We ran GGA-PBE on AuIn2 (Fm-3m) and found that its atomic volume is 25 Å^3/atom. In the lab, it shows a volume of 22.91 Å³/atom (diffraction).
We ran DFT-LDA on beta-Ge3N4 (P63/m) and found that its atomic volume is 12 Å^3/atom.
We ran PBEsol+D3 on LiI (Fm-3m) and found that its atomic volume is 25 Å^3/atom. In the lab, it shows a volume of 27.00 Å³/atom (diffraction).
When tetragonal lithium copper vanadium sulfide (LiCu2VS4) (P-42m) is calculated with GGA-PBEsol, the atomic volume is 21 Å^3/atom.
We ran MACE-MPA-0 (machine-learned potential) on monoclinic Al5AsP2Sb2 (C2) and found that its atomic volume is 24 Å^3/atom.
We ran GGA-PBEsol on cubic ordered IrAl0.75Ga0.25 (Im-3m) and found that its atomic volume is 13 Å^3/atom.
When TaGa2Ag (Fmmm) is calculated with DFT-LDA, the atomic volume is 16 Å^3/atom.
We ran PET-OMat-S+D3(BJ) (machine-learned potential) on Mo2WSe3Te3 (Cm) and found that its atomic volume is 22 Å^3/atom.